{"formula": "SSeSn2", "sg": "No. 166", "xc": "AM05", "V/N [Å3/atom]": 25.1}
{"formula": "double perovskite Ba2MoO6Zn", "case": "at 16 GPa", "xc": "DFT (PBE)", "cell parameter a [angstrom]": 7.939, "calculated density [g/cm3]": 7.062, "average nearest-neighbor distance ⟨d_NN⟩ [angstrom]": 2.103, "shortest Mo nearest-neighbour distance [angstrom]": 1.908, "longest Mo–neighbour distance in the first coordination sphere [angstrom]": 1.908, "(V − V_0)/V_0 [%]": -9.571, "observed": "Ba2MoO6Zn (Fm-3m) at ambient pressure: a = 8.103 Å"}
{"formula": "ClMgPV", "sg": "No. 123", "xc": "LDA (VWN)", "net magnetic moment μ [Bohr magnetons per atom]": 0.00}
{"formula": "AlGa6InN8", "sg": "No. 6", "case": "-1% biaxial strain in the (010) plane", "xc": "HSE06@PBE", "computed lowest direct bandgap [eV]": 2.885}
{"formula": "C5Hf2NbTi2", "sg": "No. 160", "case": "+1.5% biaxial strain in the (0001) plane, other dimensions held", "xc": "r2SCAN meta-GGA", "computed band gap [eV]": 0.00}
{"formula": "BiGeSb3Te7", "sg": "No. 156", "case": "-1.6% uniaxial strain along [1-100]", "xc": "DFT-LDA", "remark": "doubtful: the gap is so narrow that the bands may be crossed or inverted", "computed lowest direct bandgap [eV]": 0.128}
{"formula": "AlF5Mn", "sg": "No. 63", "case": "spins ferromagnetic", "xc": "mBJ", "largest on-site spin moment [μB]": 4.697, "observed": "AlF5Mn (phase not stated): ordered moment 4.05 μB (for Mn, 1.2 K)"}
{"formula": "rock-salt HfN", "xc": "DFT (PBEsol)", "V/N [Å3/atom]": 11.4, "observed": "volume 11.53 Å³/atom (diffraction)"}
{"formula": "Ba2HfS4", "sg": "No. 139", "xc": "DFT (PBE)", "V/N [Å3/atom]": 27.8}
{"formula": "RbLiTa2O6", "sg": "R32", "xc": "r2SCAN meta-GGA", "V/N [Å3/atom]": 12.5}
{"formula": "FRb", "sg": "No. 216", "xc": "HSE06@PBE", "computed band gap [eV]": 6.71, "observed": "FRb (NaCl structure, Fm-3m): band gap 10.3 eV"}
{"formula": "Br3Cl3Cs2Ge2", "sg": "No. 115", "case": "at 0.5 GPa", "xc": "DFT (PBE)", "(V − V_0)/V_0 [%]": -1.896}
{"formula": "B2CoPd", "sg": "No. 119", "xc": "PET-OMat-S (machine-learned potential)", "arithmetic mean of the Voigt and Reuss shear moduli [GPa]": 73.66, "E_Hill [GPa]": 200.0, "elastic modulus C11 [GPa]": 342.7, "elastic modulus C12 [GPa]": 176.8, "elastic modulus C13 [GPa]": 205.6, "elastic modulus C33 [GPa]": 257.0}
{"formula": "BiBr2CuI2", "sg": "No. 10", "case": "at 6 GPa", "xc": "PET-OMAD-S+D3(BJ) (machine-learned potential)", "V/N [Å3/atom]": 25.2}
{"formula": "PbSi5N8", "sg": "R-3m", "xc": "MACE-MPA-0+D3(BJ) (machine-learned potential)", "minimum optical phonon frequency ω_min at the Γ point (imaginary modes negative) [cm-1]": 133.8}
{"formula": "AlGa3N7Sc3", "sg": "No. 8", "xc": "r2SCAN meta-GGA", "ΔE_f [eV atom⁻¹]": -1.18}
{"formula": "CdCo", "sg": "No. 187", "xc": "MACE-MPA-0 (machine-learned potential)", "compression modulus [GPa]": 114}
{"formula": "O3SrTi", "sg": "No. 74", "case": "-1.6% biaxial strain in the (001) plane", "xc": "rigid-ion Morse (force field)", "remark": "doubtful", "V/N [Å3/atom]": 11.8, "observed": "unstrained O3SrTi (Pm-3m): volume 11.91 Å³/atom (diffraction)"}
{"formula": "InO3Sc", "sg": "No. 194", "case": "+0.75% biaxial strain in the (0001) plane", "xc": "DFT (PBEsol)", "V/N [Å3/atom]": 12.8}
{"formula": "AlO4Ta", "sg": "No. 119", "xc": "DFT (PBE)", "computed lowest direct bandgap [eV]": 2.658}
{"formula": "HfSSe", "sg": "No. 156", "case": "+3% biaxial strain in the (0001) plane, other dimensions held", "xc": "rev-vdW-DF2", "remark": "without LO-TO splitting", "highest phonon wavenumber at q = 0 (without LO–TO splitting) [cm-1]": 274}
{"formula": "SbW", "sg": "No. 194", "xc": "revTPSS", "remark": "doubtful", "DOS near E_F (about ±0.2 eV) [states/eV per atom]": 0.487, "Fermi-surface average of v_F [10⁵ m/s]": 3.807}
{"formula": "Co2FeNi", "sg": "No. 65", "case": "-0.5% biaxial strain in the (001) plane", "xc": "DFT-LDA", "DOS near E_F (about ±0.2 eV) [states/eV per atom]": 0.931, "Fermi-surface average of v_F [10⁵ m/s]": 2.968, "spin polarization near the Fermi level [%]": -68.83, "largest on-site spin moment [μB]": 2.694}
{"formula": "Ag2F6Si", "sg": "No. 225", "xc": "DFT (PBE)", "direction-averaged optical dielectric constant": 2.659, "directionally averaged long-wavelength refractive index": 1.631, "optical anisotropy Δn (n_e − n_o)": 0.000}